Computed values

Calculations on CdHgSTe in P3m1, #156 with PBEsol yield a formation energy from the elements of -0.3 eV/atom.

With PBEsol, we obtain for WZ gallium arsenide an incompressibility of 69 GPa. Measurements on GaAs (F-43m) find a bulk modulus of 75.4 GPa (298 K, adiabatic).

Calculations on indium monosulfide in C2/m, #12 with HSE06@PBE yield a calculated min. direct gap of 2.103 eV. Experimentally, InS (β, orthorhombic) has a smallest direct gap of 2.58 eV.

Calculations on WTeS6 in R-3 with PBE yield a formation energy from the elements of 0.0 eV/atom.

Calculations on ordered W0.5Mo0.5O3 in P4cc, #103 (-1.6% biaxial strain in the (001) plane) with HSE06@PBE yield a calculated min. direct gap of 2.589 eV.

Calculations on ordered NiGe0.5Si0.5 in P21, #4 (-2.4% biaxial strain in the (001) plane) with MACE-MPA-0 (machine-learned potential) yield a mean atomic volume of 12 A^3/atom.

Calculations on hafnium carbide in Fm-3m, #225 (on the lattice of TaC) with PBE (remark: without LO-TO splitting) yield an ω_max(Γ) of 529 1/cm.

With PBE, we obtain for FeNi3 in I4/mmm, #139 a magnetic moment per atom of 1.1 Bohr magnetons per atom. Measurements on FeNi3 (Cu3Au type, Pm-3m) find a saturation moment per atom of 1.2 μB (ordered, approximate).

Calculations on lithium antimonide in Fm-3m, #225 (-2.4% biaxial strain in the (111) plane) with PBE yield a calculated min. direct gap of 2.423 eV. Experiment gives Li3Sb (Fm-3m) a smallest direct gap of 3.1 eV (film, optical).

Calculations on D03 GeMn3 with PBEsol (remark: doubtful) yield a formation energy from the elements of -0.2 eV/atom.

With PET-OMAD-S (machine-learned potential), we obtain for NbSe6Sr2Ti in P-3m1, #164 a mean atomic volume of 24 A^3/atom.

With vdW-DF-cx, we obtain for Hf2NbO8Zr in Amm2, #38 a calculated E_g of 0.0 eV.

With PBE, we obtain for Li2MgCd in Fm-3m a DOS within ~0.2 eV of E_F of 0.360 states/eV per atom and a mean Fermi speed of 9.741 10⁵ m/s.

Calculations on ordered HgTe0.5S0.5 in Fmmm, #69 with r²SCAN yield a mean atomic volume of 26 A^3/atom.

Calculations on tantalum nitride in P63/mmc, #194 with r²SCAN+rVV10 yield a mean atomic volume of 11 A^3/atom. In the lab, it shows a volume of 9.89 Å³/atom (diffraction).

Calculations on In3Al2As2Sb3 in R3m (+2% biaxial strain in the (0001) plane, other dimensions held) with LDA yield a calculated E_g of 0.0 eV.

Calculations on AlO6TiY2 in Fm-3m, #225 with PBEsol yield a mean atomic volume of 11 A^3/atom.

Calculations on a sheet of C (-1% uniaxial strain in its plane, at right angles to a shortest lattice vector) with HSE06 yield a calculated E_g of 0.0 eV.

Calculations on ordered Ba0.75Sr0.25Si2 in R32, #155 (+0.8% biaxial strain in the (11-20) plane) with PET-OMat-S (machine-learned potential) yield an elastic strain energy of 0.936 meV per atom and a mean biaxial stress (tension positive) of 0.751 GPa.

With PBE, we obtain for BGa3N8Sc4 in Pm, #6 a calculated min. direct gap of 2.316 eV.

Calculations on LiGaGe in P63mc (-1% biaxial strain in the (0001) plane) with PBEsol yield a mean atomic volume of 17 A^3/atom. In experiments on unstrained LiGaGe (P63mc), the volume is 17.07 Å³/atom (diffraction).

Calculations on CaPbTe2 in P4/mmm, #123 with LDA yield a mean atomic volume of 31 A^3/atom.

With HSE06@PBE, we obtain for spinel magnesium gallate (-1% biaxial strain in the (001) plane) a calculated min. direct gap of 4.726 eV.

With PET-OMat-S (machine-learned potential), we obtain for P8Pb3Si3 in P-6, #174 (remark: without LO-TO splitting) an ω_max(Γ) of 465 1/cm.